{"formula": "BiSbN2F2", "sg": "C2/c", "case": "freestanding sheet, layer count 2", "xc": "PBE+D3(BJ)", "EA [eV]": 4.61}
{"formula": "BaHfTe3 (100)", "sg": "Pnma", "case": "12.0 Å thick film", "xc": "PBE0@PBE", "EA [eV]": 3.73}
{"formula": "NaCl-type barium sulfide (110)", "case": "9.1 Å thick film", "xc": "DFT-r2SCAN", "EA [eV]": 1.54, "experiment": "BaS (cubic, Fm-3m): electron affinity = 0.84 eV (800 K)"}
{"formula": "MoSe2 (molybdenum diselenide)", "case": "freestanding sheet", "xc": "DFT (LDA)", "EA [eV]": 3.94}
{"formula": "Cu2InScO4 (11-20)", "sg": "P-3m1", "case": "8.1 Å thick film", "xc": "DFT-r2SCAN", "EA [eV]": 3.59}
{"formula": "vacancy-ordered double perovskite cesium hexachloroplumbate(IV)", "case": "(110) facet, 7.6 Å thick film", "xc": "DFT-PBE", "EA [eV]": 5.62}
{"formula": "beta-Ga2O3", "sg": "C2/m", "case": "(100) surface, 17.9 Å film", "xc": "DFT-r2SCAN", "EA [eV]": 4.44, "experiment": "electron affinity = 4 eV (single crystal, (100) face, photoemission spectroscopy)"}
{"formula": "InGaSe2", "sg": "P-3m1", "case": "freestanding sheet, layer count 2", "xc": "PBE+D3(BJ)", "EA [eV]": 4.60}
{"formula": "BeCl2 (beryllium chloride)", "sg": "P-3m1", "case": "freestanding sheet, layer count 4", "xc": "rSCAN", "EA [eV]": 1.59}
{"formula": "HfTiO4 (hafnium titanate)", "sg": "C2/m", "case": "(001) facet, 19.6 Å thick film", "xc": "DFT-PBE", "EA [eV]": 3.53}
{"formula": "Al4TeSeSO", "case": "freestanding sheet", "xc": "MS2", "remark": "doubtful", "EA [eV]": 4.17}
{"formula": "Ge2SiN4 (010)", "sg": "P21/m", "case": "4.6 Å thick film", "xc": "DFT-PBE", "EA [eV]": 5.50}
{"formula": "Co2SbAsSe2 (001)", "sg": "P21", "case": "17.4 Å thick film", "xc": "DFT-PBEsol", "EA [eV]": 4.57}
{"formula": "TiO2 (titanium dioxide)", "sg": "Pnma", "case": "(001) facet, 9.0 Å thick film", "xc": "DFT-r2SCAN", "EA [eV]": 3.89, "experiment": "TiO2 (rutile, P42/mnm): electron affinity = 3.9 eV (approximate)"}
{"formula": "zinc-blende SiGe (110)", "case": "H-terminated 3.9 Å slab", "xc": "WC", "EA [eV]": 2.60}
{"formula": "Cd3STe2 (100)", "sg": "I-4m2", "case": "6.8 Å thick film", "xc": "DFT (LDA)", "EA [eV]": 4.42}
{"formula": "Hg2ZnTe3", "sg": "Imm2", "case": "(010) surface, 6.7 Å film", "xc": "DFT-HSE06", "EA [eV]": 3.69}
{"formula": "LaTeF (100)", "sg": "P4/nmm", "case": "4.3 Å thick film", "xc": "DFT-HSE06", "EA [eV]": 2.99}
{"formula": "Bi2Br3I3", "sg": "Cm", "case": "freestanding sheet, layer count 2", "xc": "DFT-PBE", "remark": "doubtful", "EA [eV]": 3.93}
{"formula": "LiC (100)", "sg": "Immm", "case": "9.1 Å thick film", "xc": "optB88-vdW", "EA [eV]": 2.72}
{"formula": "Sb2SSeTe", "sg": "R3m", "case": "freestanding sheet, layer count 2", "xc": "PBEsol+D3", "remark": "doubtful", "EA [eV]": 4.37}
{"formula": "InGa4PSb4", "sg": "Cm", "case": "(010) surface, 4.3 Å film", "xc": "DFT-PBEsol", "EA [eV]": 3.88}
{"formula": "Bi2Sb2SeTe5", "case": "freestanding sheet", "xc": "DFT-HSE06", "remark": "doubtful", "EA [eV]": 4.39}
{"formula": "clausthalite (lead selenide)", "case": "(001) facet, 15.2 Å thick film", "xc": "HSE06@PBE", "EA [eV]": 3.68, "experiment": "PbSe (Fm-3m): electron affinity = 4.2 eV"}
{"formula": "rock-salt gallium nitride (001)", "sg": "Fm-3m", "case": "8.4 Å thick film", "xc": "DFT-PBEsol", "EA [eV]": 4.41, "experiment": "GaN (P63mc): electron affinity = 4.1 eV (n-type)"}
{"formula": "SnBiSbTe4", "sg": "R3m", "case": "sheet, 2 layers", "xc": "DFT-PBE", "remark": "doubtful", "EA [eV]": 4.27}
{"formula": "SnPtS4", "sg": "P2/m", "case": "sheet, 2 layers", "xc": "DFT-HSE06", "EA [eV]": 4.61}
{"formula": "Pb5Se4Te (100)", "sg": "C2/m", "case": "12.6 Å thick film", "xc": "DFT-PBEsol", "EA [eV]": 3.99}
{"formula": "Al2CS (11-20)", "sg": "R3m", "case": "10.4 Å thick film", "xc": "DFT-PBE", "EA [eV]": 3.82}
{"formula": "SnPtSe3S", "case": "freestanding sheet", "xc": "WC", "remark": "doubtful", "EA [eV]": 4.57}
{"formula": "SnPtS2Se2", "sg": "Pm", "case": "sheet, 2 layers", "xc": "HSE06@PBE", "remark": "doubtful", "EA [eV]": 4.28}
{"formula": "HfSiO4", "sg": "Cmmm", "case": "(010) surface, 13.1 Å film", "xc": "HSE06@PBE", "EA [eV]": 5.01}